compound & space group & system & functional & remark & result & measured \\
\hline
MnI2 & P-3m1 & - & HSE06 & not the ground state & largest on-site spin moment 4.524 μ_B & ordered moment 4.6 μB (trigonal, for Mn, 1.3 K) \\
Cd3MgZn2O6 & P31m & -1% uniaxial strain along [11-20] & PBE0@PBE & - & calculated band gap E$_g$ 2.46 eV & - \\
Sn2CO6 & C222 & at 12 GPa & PBE & - & lattice parameter a 4.112 Å; cell parameter along the b axis 8.947 Å; length of lattice vector c 6.547 Å; crystallographic density D$_x$ 4.763 g/cc; average nearest-neighbor distance 1.622 Å; minimum distance from C to its nearest neighbors 1.375 Å & - \\
AsInZn & F$\bar{4}$3m, No. 216 & - & r2SCAN & - & density of electronic states g(E) within roughly 0.2 eV on either side of the Fermi level 0.305 states/eV per atom; mean magnitude of the group velocity on the Fermi surface 8.630 10⁵ m/s & - \\
zinc-blende InSb & - & - & r2SCAN & - & crystallographic density D$_x$ 5.572 g/cc; average nearest-neighbor distance 2.840 Å; lattice parameter a 6.558 Å; avg. NN distance at the In site (4 neighbors) 2.840 Å & density 5.775 g/cm³ (cubic, 300 K), a = 6.48 Å (300 K) \\
GaN$_6$Sc$_5$ & Amm2, No. 38 & -1% (001) biaxial strain & r2SCAN & - & calculated E$_g$ (direct) 1.933 eV & - \\
GaInS$_6$Y$_2$ & P$\bar{6}$m2, No. 187 & pressurized to 4.5 GPa & PET-MAD-S 1.6 (machine-learned potential) & - & atomic volume 22.5 Å³/atom & - \\
L11 CoPt & R$\bar{3}$m, No. 166 & spins antiparallel between neighbouring (10$\bar{1}$1) planes & PBEsol & - & total magnetic moment per atom 0.00 Bohr magnetons per atom & CoPt (P4/mmm): saturation moment per atom 1.2 μB (magnetization) \\
BaO$_6$SrZr$_2$ & Amm2, No. 38 & - & PBE & - & calculated E$_g$ (direct) 3.510 eV & - \\
Hg$_3$S$_8$Zn$_5$ & P3m1, No. 156 & +3% (0001) biaxial strain & Stillinger-Weber (force field) & - & total energy per atom referenced to zero strain 16.59 meV atom⁻¹; avg. in-plane stress (+ = tension) 4.035 GPa & - \\
PtTe$_2$ & P$\bar{3}$m1, No. 164 & - & rev-vdW-DF2 & - & density of electronic states g(E) within roughly 0.2 eV on either side of the Fermi level 0.430 states/eV per atom & - \\
BrS$_3$ & - & nanosheet & HSE06@PBE & - & E$_{vac}$ − E$_{VBM}$ 5.74 eV & - \\
Cd$_4$Hg$_2$SeTe$_5$ & P3m1, No. 156 & +2.4% (0001) biaxial strain & MACE-MPA-0 (machine-learned potential) & - & total energy per atom referenced to zero strain 8.400 meV atom⁻¹; avg. in-plane stress (+ = tension) 1.544 GPa & - \\
Hf2MoN3 & P-3m1 & on the lattice of Ti2MoN3 & PBE & - & calculated band gap E$_g$ 0.00 eV & - \\
Bi$_4$Ca$_2$FeMo & P$\bar{4}$m2, No. 115 & pressurized to 3 GPa & PBE & - & atomic volume 25.1 Å³/atom & - \\
CoFe & R$\bar{3}$m, No. 166 & - & PW91 & doubtful: it includes the strain energy of another functional's geometry & energy relative to the Cmmm phase 71.76 meV atom⁻¹ & - \\
beta-BFe & - & -1% (001) biaxial strain & PBE & - & lattice parameter a 5.359 Å; cell parameter along the b axis 2.916 Å; length of lattice vector c 4.028 Å; crystallographic density D$_x$ 7.035 g/cc; average nearest-neighbor distance 1.953 Å; minimum distance from B to its nearest neighbors 1.784 Å & BFe (Pnma): a = 5.502, b = 2.948, c = 4.06 Å (300 K, diffraction, on the paper's own axes); unstrained BFe (Pnma): density 6.75 g/cm³ \\
AgGaOSe & R3m & on the lattice of AgGaOS & LDA & - & density of electronic states g(E) within roughly 0.2 eV on either side of the Fermi level 0.217 states/eV per atom & - \\
Fe$_7$MnPt$_8$ & Cmmm, No. 65 & - & PBEsol & - & density of electronic states g(E) within roughly 0.4 eV on either side of the Fermi level 0.818 states/eV per atom; spin polarisation near the Fermi level -24.35 %; largest on-site spin moment 3.354 μ_B & - \\
HgSSeZn & R3m, No. 160 & - & PET-OMAD-S (machine-learned potential) & - & atomic volume 23.8 Å³/atom & - \\
NiSnAs2 & R3m & +1% uniaxial strain along [11-20] & PBE & - & density of electronic states g(E) within roughly 0.2 eV on either side of the Fermi level 0.635 states/eV per atom; mean magnitude of the group velocity on the Fermi surface 5.109 10⁵ m/s; total energy per atom referenced to zero strain 0.379 meV atom⁻¹; σ (uniaxial, tension positive) 0.472 GPa & - \\
Al$_2$B$_4$N$_3$Sb$_3$ & P3m1, No. 156 & - & r2SCAN & - & density of electronic states g(E) within roughly 0.4 eV on either side of the Fermi level 0.243 states/eV per atom & - \\
HfO$_8$SiZr$_2$ & I$\bar{4}$, No. 82 & - & PBE+U & doubtful & average electron effective mass 2.79 m_0 & - \\
Co$_5$Fe$_6$Ni & Cmmm, No. 65 & +2% (100) biaxial strain & PBE & - & total magnetic moment per atom 2.17 Bohr magnetons per atom & - \\